Within HSE06, cobalt sulfarsenide (Pmn21, no. 31) is found to have a computed band gap of 0.8 eV. Experiment gives CoAsS (cobaltite, Pca21) a band gap of 0.75 eV (298 K).

Within r2SCAN, InCo3C (Pm-3m, no. 221) is found to have a bulk modulus B0 of 207 GPa.

Within r2SCAN+U, Fe9O10 (P-1, no. 2) is found to have a mass density of 5.46 g/cm³ and an energy above the lowest-energy combination of other phases of 51 meV per atom.

Ti6IrGa (Pm-3) was studied in r2SCAN, where its atomic volume equals 16 Å3/atom.

C5A3 (pentacalcium trialuminate) was studied in r2SCAN, where its G-modulus equals 50 GPa and its elastic modulus equals 130 GPa.

SnSe3 (C2/m) was studied in r2SCAN+rVV10, where its total magnetic moment per atom equals 0.0 Bohr magnetons per atom.

calcium metasilicate-walstromite was studied in the RPA on formation and cohesion (on r2SCAN's orbitals), where its cohesive energy in the random-phase approximation equals 5.98 eV atom⁻¹ and its ΔEf^RPA equals -3.30 eV atom⁻¹. Experiment gives CaSiO3 (P-1) a formation enthalpy of -1635 kJ/mol (298 K, Kubaschewski's thermochemical tables).

Hf2ZnB2 (Cmmm) was studied in r2SCAN, where its G-modulus equals 137 GPa and its elastic modulus equals 325 GPa.